Simulation summary

| Formula | Symmetry | Functional | r2SCAN+U Reuss bulk modulus B_R at room temperature [GPa] | experiment |
|---|---|---|---|---|
| Ni2Mn3O8 | C2/m | r²SCAN+U, Reuss's bound at 300 K | 141.8 | - |
| tetragonal spinel cupric chromite | - | r²SCAN+U, Reuss's bound at 300 K | 174.1 | bulk modulus = 152 GPa (powder, 300 K, diamond-cell X-ray diffraction in helium) |
| monoclinic magnesium wolframate | - | r²SCAN+U, Reuss's bound at 300 K | 141.9 | bulk modulus = 160 GPa (wolframite, powder, high-pressure x-ray diffraction) |